DFT (r2SCAN) run on PtAg (P-6m2), +1.5% uniaxial strain along [0001] finished: volume = 16.2 Å³/atom
MACE-MPA-0 (machine-learned potential) run on TaNbCN (P-6), biaxially strained by +1.5% in the (11-20) plane finished: volume = 12.0 Å³/atom
DFT (PBEsol) run on cubic SrSnO3 (Pm-3m) finished: volume = 13.4 Å³/atom [measured: SrSnO3 (Pnma): volume = 13.13 Å³/atom (diffraction)]
DFT (PBEsol) run on Li4ReO4 (I4/m) finished: volume = 9.7 Å³/atom